Compound; Symmetry; System; expt.; Method; Remark; Result
HfZr3O8; Pmm2; neutral O vacancy (site 2 of 6), 24-atom cell, from the pure elements; -; LDA; -; energy of formation 6.56 eV
HfRh3; Pm-3m; Zr atom occupying a Hf lattice site (ZrHf), 1 in 8; -; PBE; -; substitutional energy 0.20 eV
HInO2; Pmn21; (100) surface, 8.1 Å film; -; PBE0@PBE; -; CBM depth below vacuum 3.77 eV
ordered MgS0.5Se0.5; R3m; neutral Mg vacancy (VMg) (next to 3 S and 1 Se), 32-atom cell, from the pure elements; -; PBEsol; doubtful: it includes the strain energy of another functional's geometry; energy of formation 5.79 eV
Li2NbO6Ta; R3; Zr atom occupying a Ta lattice site (ZrTa), 1 in 4; -; WC; -; "net spin magnetization integrated over the cell 0.995 μB; largest local spin magnetic moment μ_spin 0.091 μB"
In4AlAs4Sb; I-4; -; -; PBE+D3(BJ); -; V/N 28.3 Å^3/atom
AsIn; -; neutral antisite In on the As sublattice (InAs), 32-atom cell; -; PBE; -; "average outward breathing displacement of the defect's nearest neighbours 0.124 angstrom; maximum host-atom displacement 0.124 angstrom"
ordered In0.25Ga0.75As; Cm; (010) face, 8.3 Å film; -; PBE; -; ionization energy 5.13 eV
Zn3SSeTe; P3m1; (11-20) surface, 6.1 Å film; -; PBE; -; ionization energy 5.62 eV
ordered Mg0.25Cd0.75S; Pm-3m; -; -; LDA; -; V/N 18.6 Å^3/atom
CuHf2Pt; P4/mmm; (110) face, 9.4 Å film; -; RPBE; -; work function φ 3.87 eV
wakefieldite (O4VY); -; -; band gap = 3.7 eV (phosphor host, Eu activated); HSE06; -; calculated smallest direct gap 4.503 eV
IrRu; P4/mmm; (110) face, 11.4 Å film; -; PBE; -; work function φ 5.25 eV
S4TaW; P-3m1; N atom occupying a S lattice site (NS) (site 4 of 4), 1 in 24; -; r2SCAN+D3(BJ); -; "a-axis lattice constant 3.234 angstrom; unit cell dimension c 24.64 angstrom; ⟨d⟩ from the doped site to its 3 NNs 2.023 angstrom; per-atom volume change ΔV/V0 -0.574 %"
ordered ZnS0.75Se0.25; Cm; (010) face, 5.9 Å film; -; PBE; -; calculated energy band gap 2.28 eV
BaAl4; I4/mmm; (100) surface, 13.6 Å film; -; PBEsol+D3(BJ); doubtful; density of states N(E) averaged over approximately EF ± 0.2 eV 0.372 states/eV per atom
CoI2Pd5; I4/mmm; -; -; rVV10; -; "a-axis lattice constant 4.053 angstrom; unit cell dimension c 20.26 angstrom; mass per unit volume 8.432 g cm⁻³; mean nearest-neighbor separation 2.751 angstrom; mean interlayer distance 10.13 angstrom"
Mo2N6WZr3; R3; Hf atom occupying a Zr lattice site (HfZr) (site 2 of 3), 16.7% Hf; -; RPBE; -; density of states N(E) averaged over approximately EF ± 0.4 eV 0.260 states/eV per atom
HfSe2Te2Zr; Pm; two-dimensional structure, 3 layers; -; LDA; -; density of states N(E) averaged over approximately EF ± 0.2 eV 0.217 states/eV per atom
MoS2Se2Ti; P3m1; -; -; LDA; -; density of states N(E) averaged over approximately EF ± 0.4 eV 0.308 states/eV per atom
HfO3Pd; R-3; (11-20) face, 8.2 Å film; -; PBE; doubtful: the cells may differ in a second way, such as a distortion that only some of them made, so their differences needn't come from the stated change; surface energy per unit area -0.09 J m-2
SiO2; Fddd; neutral O vacancy (site 2 of 2), 36-atom cell; undoped SiO2 (phase not stated): band gap = 9.0 eV (300 K); r2SCAN; -; "calculated max. energy gap near EF 5.844 eV; calculated HOMO-LUMO energy gap ΔEHL 5.844 eV"
layered alpha-AlLiO2; -; -; AlLiO2 (P41212): volume = 10.43 Å³/atom (345 K, diffraction); SevenNet-0+D3(BJ) (machine-learned potential); -; V/N 8.0 Å^3/atom
CHf2N; P-3m1; (10-10) face, 8.2 Å film; -; r2SCAN; -; density of states N(E) averaged over approximately EF ± 0.2 eV 0.523 states/eV per atom
TeSe5; C2; -; -; PBEsol; -; shortest interatomic contact 2.438 angstrom
Al2InP3; P3m1; -; -; GFN1-xTB (tight binding); -; single-crystal elastic constant C44 27.09 GPa
Ca3Al2Ge2; Immm; neutral Ge interstitial, 35-atom cell; -; PBE; -; density of states N(E) averaged over approximately EF ± 0.4 eV 0.336 states/eV per atom
Mo3S8V; Pmm2; -; -; r2SCAN; -; density of states N(E) averaged over approximately EF ± 0.4 eV 0.223 states/eV per atom
BGaSb2; R3m; (11-20) face, 4.0 Å film; -; PBE; -; ionization energy 5.00 eV
Pd3Zn; P6_3/mmc; -; -; PET-MAD-S 1.6 (machine-learned potential); -; E_f -0.35 eV per atom
NbAs; I41md; Mo substituting for Nb, 1 in 18; -; PBE; doubtful: it includes the strain energy of another functional's geometry; substitutional energy 1.02 eV
C3HfNbW2; R3m; (11-20) face, 6.3 Å film; -; PBE; -; work function φ 3.77 eV